DFT results

compound	symmetry	observed	functional	mean atomic volume [Å3/atom]
aluminum nitride (AlN)	F4̄3m, cubic	AlN (P63mc): volume 10.43 Å³/atom (diffraction)	r2SCAN	10.4
LaNiGa₂	I4₁/amd, tetragonal	-	r2SCAN	19.8
Lu₂Pt₂BiSb	I4̄2d, tetragonal	-	r2SCAN+rVV10	23.2
BaInO	Pmma, orthorhombic	-	PBEsol	22.4
Y₂Cu₂O₅	Pmmn, orthorhombic	Y2Cu2O5 (Pna21): volume 13.14 Å³/atom (diffraction)	r2SCAN+U	13.9
PdPt2	P63/mmc	-	r2SCAN	15.2
Y₂Cu₃Zn₈Ga₆	R3̄m, rhombohedral	-	PBEsol	15.2
HgCdIn₄Se₈	F4̄3m, cubic	-	r2SCAN	26.9
LuS2	C2/m	-	vdW-DF3-opt2	22.9
Cu₂Ta₄O₁₁	C2, monoclinic	-	r2SCAN+U	12.3
CrSi₁₂As₆	R3̄, rhombohedral	-	r2SCAN	22.0
CuAu₂O₄	I4₁/a, tetragonal	-	HSE06	15.6
LuMg₂N₂	P3̄m1, trigonal	-	r2SCAN+rVV10	14.7
CsBa₂Pd₂Si₁₅	Imma, orthorhombic	-	r2SCAN	21.4
Mo₂Te₃Se	Pm, monoclinic	-	r2SCAN+rVV10	24.6
Cu₃BN	P3̄m1, trigonal	-	r2SCAN	10.8